DFT-r2SCAN predicts that rock-salt terbium monoarsenide has a cell volume per atom of 25 A^3/atom. Experiment gives it a volume of 24.73 Å³/atom (diffraction).
DFT-r2SCAN gives BiNaNbO₆Sr [F4̄3m] a cell volume per atom of 14 A^3/atom.
revPBE gives Au₂CdLi₄Sn [R3m] a cell volume per atom of 18 A^3/atom.
PET-MAD-S 1.6 (machine-learned potential) gives potassium iodide [Cmcm] a cell volume per atom of 42 A^3/atom. As measured, KI (Fm-3m) has a volume of 43.78 Å³/atom (diffraction).
GFN1-xTB (tight binding) gives C₈Si₇Sn [P3m1] a cell volume per atom of 12 A^3/atom.
DFT-PBEsol predicts that As₂GaIn₅P₄ [P1] (uniaxial strain ∥ [010]: -2%) has a cell volume per atom of 25 A^3/atom.
DFT-PBEsol gives Cu₂SSe₃SnZn [Cm] a cell volume per atom of 22 A^3/atom.
PBE+D3(BJ) gives bulk Janus 3R-MoSSe (+2% (0001) biaxial strain) a cell volume per atom of 19 A^3/atom.
DFT-PBE gives AlIn₃N₄ [Pmm2] a cell volume per atom of 15 A^3/atom.
DFT-PBEsol gives sodium tetrafluoroaurate(III) [I4/mcm] (+2% (110) biaxial strain) a cell volume per atom of 14 A^3/atom. Experimentally, unstrained NaAuF4 (I4/mcm) has a volume of 13.90 Å³/atom (diffraction).
MACE-MPA-0 (machine-learned potential) predicts that C₂TaTi [R3̄m] has a cell volume per atom of 11 A^3/atom.
DFT (LDA) predicts that gold has a cell volume per atom of 17 A^3/atom. In the lab, it shows a volume of 16.96 Å³/atom (diffraction).
SevenNet-l3i5 (machine-learned potential) predicts that thorium dodecaboride [Fm3̄m] has a cell volume per atom of 8 A^3/atom.
MACE-MPA-0+D3(BJ) (machine-learned potential) gives titanium orthosilicate [Cmmm] (uniaxial strain ∥ [100]: -0.75%) a cell volume per atom of 9 A^3/atom.
DFT-PBEsol gives NbRu₃Si₃Zr₂ [Amm2] (uniaxial strain ∥ [010]: -2%) a cell volume per atom of 15 A^3/atom.
PBE+D3(BJ) gives AlGa [Pm3̄m] a cell volume per atom of 17 A^3/atom.
PET-OMAD-S (machine-learned potential) gives Si₃Sn [P4̄m2] a cell volume per atom of 23 A^3/atom.
r2SCAN+rVV10 predicts that WMoO4 [P-6m2] (+1% uniaxial strain along [1-100]) has a cell volume per atom of 11 A^3/atom.
PET-MAD-S 1.6 (machine-learned potential) predicts that Cs2Pb2Cl3Br3 [P4mm] (at 0.5 GPa) has a cell volume per atom of 38 A^3/atom.
MEAM (force field) predicts that Mn2FeNi9 [Cmmm] (+1% biaxial strain in the (001) plane) has a cell volume per atom of 11 A^3/atom.
SevenNet-l3i5 (machine-learned potential) gives HfMo₂N₄W [P2/m] a cell volume per atom of 11 A^3/atom.
PBE+U gives Ca₆Cr₃O₁₂Rh [R3̄] a cell volume per atom of 12 A^3/atom.
MACE-MPA-0 (machine-learned potential) gives InO₇ScSi₂ [C2] a cell volume per atom of 12 A^3/atom.
DFT-PBE predicts that In3GaO6 [R3] (-1.2% uniaxial strain along [0001]) has a cell volume per atom of 12 A^3/atom.
PBE+U gives CuF₅Mn [P2₁/c] a cell volume per atom of 13 A^3/atom.
PBE+D3(BJ) gives MgO₂Zn [P3m1] a cell volume per atom of 12 A^3/atom.
DFT-PBE predicts that Mn₁₂Mo₄Re₁₂W [I4̄3m] has a cell volume per atom of 13 A^3/atom.
PET-OMat-S (machine-learned potential) predicts that ZrNb2N3 [Immm] (+2.4% biaxial strain in the (100) plane) has a cell volume per atom of 12 A^3/atom.
DFT-PBE gives As₃Ga₅Sb₂ [R3m] (P = 2 GPa) a cell volume per atom of 25 A^3/atom.
vdW-DF-C09 predicts that CdHgSTe [P3m1] (-1.5% biaxial strain in the (0001) plane) has a cell volume per atom of 29 A^3/atom.
DFT (LDA) predicts that cubic perovskite yttrium monoaluminate has a cell volume per atom of 10 A^3/atom. In experiments on YAlO3 (P63/mmc), the volume is 12.34 Å³/atom (diffraction).
PET-OMat-S (machine-learned potential) gives CoCu [Fd3̄m] a cell volume per atom of 11 A^3/atom.